Computed values

## BiSn2Sr in P4/mmm
WC results
near-Fermi-level density of states (DOS, window half-width ≈ 0.2 eV): 0.581 states/eV per atom

## AgGa2LiTe4 in I-4, uniaxially strained by +3.6% along [110]
Hartree-Fock results
remark: without LO-TO splitting
highest optical phonon frequency at Γ: 253 cm^-1

## Au3F2S in Immm
r2SCAN+D3(BJ) results
maximum first-shell S–neighbour separation r_max: 2.440 angstrom

## Al2Mg2MnRu in Cmmm
MACE-MPA-0 (machine-learned potential) results
highest zone-center phonon frequency of the computed cell: 340.8 cm^-1
mixing energy relative to MgRuAl and MgMnAl in the Pmmm structure: -40.18 meV per atom

## CoIr7 in Fm-3m
DFT (LDA) results
remark: doubtful
mean atomic volume: 13.5 Å³/atom

## Mo3Ta5 in Im-3m
MACE-MPA-0 (machine-learned potential) results
v_L (polycrystal): 4.771 km/s
transverse sound velocity v_t of the polycrystalline aggregate: 2.052 km/s
Debye temperature from elastic constants: 267.6 K

## Mg2RhSr in R3m
DFT (r2SCAN) results
near-Fermi-level density of states (DOS, window half-width ≈ 0.2 eV): 0.455 states/eV per atom
Fermi velocity averaged over the Fermi surface: 5.353 10⁵ m/s
direction-averaged Drude plasma frequency: 3.978 eV
ω_p (basal plane): 4.359 eV
Drude plasma frequency for light polarized along c: 3.078 eV
orientationally averaged ρλ figure of merit: 19.68 10⁻¹⁶ Ω m²

## lonsdaleite (C) in P63/mmc, started as lonsdaleite
rev-vdW-DF2 results
mean atomic volume: 5.7 Å³/atom
experiment: volume 5.56 Å³/atom (diffraction)